{"compound": "C16 Zr2Ni", "space_group": "I4/mcm", "system": "+0.8% biaxial strain in the (001) plane", "experimental value": "unstrained Zr2Ni (I4/mcm): volume = 18.32 Å³/atom (diffraction)", "method": "DFT (PBE)", "mean atomic volume [Å³/atom]": 18.6}
{"compound": "ZnZrO3", "space_group": "R3c", "method": "rigid-ion Morse (force field)", "mean atomic volume [Å³/atom]": 11.5}
{"compound": "WMoSe2Te2", "space_group": "P3m1", "system": "-2.4% uniaxial strain along [1-100]", "method": "MACE-MPA-0+D3(BJ) (machine-learned potential)", "mean atomic volume [Å³/atom]": 22.2}
{"compound": "Sc4YAl2N7", "space_group": "R3m", "system": "at 4 GPa", "method": "PET-OMAD-S (machine-learned potential)", "mean atomic volume [Å³/atom]": 10.6}
{"compound": "ordered Ge2.5Si0.5N4", "space_group": "R-3m", "system": "+1.5% biaxial strain in the (11-20) plane", "method": "DFT (PBE)", "mean atomic volume [Å³/atom]": 10.2}
{"compound": "Al5GaP6", "space_group": "P31m", "system": "-1.6% biaxial strain in the (0001) plane", "method": "PET-MAD-S 1.6 (machine-learned potential)", "mean atomic volume [Å³/atom]": 20.0}
{"compound": "Ba3ZrTi2O9", "space_group": "Amm2", "system": "+3% biaxial strain in the (100) plane", "method": "PET-MAD-S 1.6+D3(BJ) (machine-learned potential)", "mean atomic volume [Å³/atom]": 14.2}
{"compound": "β-brass (CuZn)", "space_group": "Pm-3m", "experimental value": "volume = 12.77 Å³/atom (diffraction)", "method": "DFT (r2SCAN)", "mean atomic volume [Å³/atom]": 12.5}
{"compound": "ordered SnS0.75Se1.25", "space_group": "Cm", "system": "-1.5% biaxial strain in the (010) plane", "method": "PET-OMAD-S+D3(BJ) (machine-learned potential)", "mean atomic volume [Å³/atom]": 22.1}
{"compound": "MnFe2Co2Ni7", "space_group": "Amm2", "system": "-2.4% biaxial strain in the (001) plane", "method": "SevenNet-0 (machine-learned potential)", "mean atomic volume [Å³/atom]": 10.8}
{"compound": "BaSrHfSnO6", "space_group": "Pmmm", "method": "DFT (PBE)", "mean atomic volume [Å³/atom]": 14.4}
{"compound": "tetragonal BaTiO3", "space_group": "P4mm", "experimental value": "volume = 12.85 Å³/atom (diffraction)", "method": "MACE-MPA-0 (machine-learned potential)", "mean atomic volume [Å³/atom]": 13.4}